WSe2, sheet | PBE0@PBE | calculated E_g^dir 2.648 eV
orthorhombic MoW2Si6 (space group C222, no. 21) | HSE | calculated E_g^dir 1.016 eV
trigonal AlGaIn2N4 (space group P3m1, no. 156), +2.4% uniaxial deformation along [0001], cell otherwise fixed | PBE0@PBE | calculated E_g^dir 1.886 eV
tetragonal YTaO4 (yttrium tantalate) (space group P-4m2, no. 115), pressure: 7.5 GPa | GGA-PBEsol | calculated E_g^dir 2.915 eV [experiment: YTaO4 (C2/c) at ambient pressure: band gap 5.0 eV (transmittance)]
monoclinic Si6Ge5Sn (space group Cm, no. 8), +1.5% [010]/[100] shear strain | GLLB-SC | calculated E_g^dir 0.504 eV
monoclinic Mo4SSeTe6 (space group Pm, no. 6), ε_[010] = +0.75%, uniaxial | HSE06@PBE | calculated E_g^dir 1.270 eV
Mo2S2SeTe (space group P3m1), +2% uniaxial strain along [0001], other dimensions held | PBE0@PBE | calculated E_g^dir 1.763 eV
H2ZnO2, nanosheet, in-plane ε_xx = ε_yy = +1% | HSE | calculated E_g^dir 3.959 eV
rhombohedral AlBiSc2O6 (space group R3, no. 146), ε_[0001] = -2%, uniaxial | revPBE | calculated E_g^dir 2.509 eV
willemite-II Si3N4 (space group I-43d), +1.5% uniaxial strain along [111] | HSE06@PBE | calculated E_g^dir 5.612 eV [experiment: unstrained Si3N4 (γ, spinel, Fd-3m): band gap 5.05 eV (direct)]
monoclinic PdCs2I2F4 (space group C2/m, no. 12), ε_biax = -1.2% in the (010) plane | HSE06@PBE | calculated E_g^dir 1.264 eV
rhombohedral ordered LiCl0.5I0.5 (space group R-3m, no. 166) | DFT-LDA | calculated E_g^dir 3.156 eV
orthorhombic Sn2ZrPb3O9 (space group Cmmm, no. 65) | HSE | calculated E_g^dir 3.786 eV
rhombohedral NaSbTe2 (space group R-3m, no. 166), ε_[0001] = +2.4%, uniaxial | HSE06@PBE | calculated E_g^dir 1.554 eV [experiment: unstrained NaSbTe2 (alloy, Fm-3m): band gap 0.47 eV]
monoclinic ordered CdSe0.25Te0.75 (space group Cm, no. 8), under biaxial strain of +2.4% in the (100) plane, other dimensions fixed | GGA-PBE | calculated E_g^dir 0.365 eV
rhombohedral AlInMgO4 (space group R3m, no. 160), ε_[1-100] = -1%, uniaxial | GGA-PBE | calculated E_g^dir 2.710 eV
rhombohedral ordered Ga0.75Al0.25P (space group R3m, no. 160), pressure: 1.5 GPa | PBE+D3(BJ) | calculated E_g^dir 1.700 eV
MgCaZn2O4 (space group P-42m) | GGA-PBE | calculated E_g^dir 2.004 eV
Sc2Bi2SeTe5, nanosheet | GGA-PBE | calculated E_g^dir 1.121 eV
Y2O2Se (space group I4/mmm), at 1.5 GPa | r²SCAN | calculated E_g^dir 3.146 eV
tetragonal GaMg6LiO8 (space group P4/mmm, no. 123), ε_[110] = -2%, uniaxial | vdW-DF-cx | calculated E_g^dir 2.787 eV
orthorhombic Zr3SiO8 (space group Immm, no. 71), lattice fixed to that of Sn3SiO8 | GGA-PBEsol | calculated E_g^dir 2.556 eV
Cd4HgS5 (space group Imm2), +3% biaxial strain in the (001) plane, other dimensions held | HSE06+D3(BJ) | calculated E_g^dir 1.588 eV
tetragonal Ti2Li4SiGeO10 (space group P-4m2, no. 115), ε_biax = +3.6% in the (001) plane | GGA-PBE | calculated E_g^dir 3.633 eV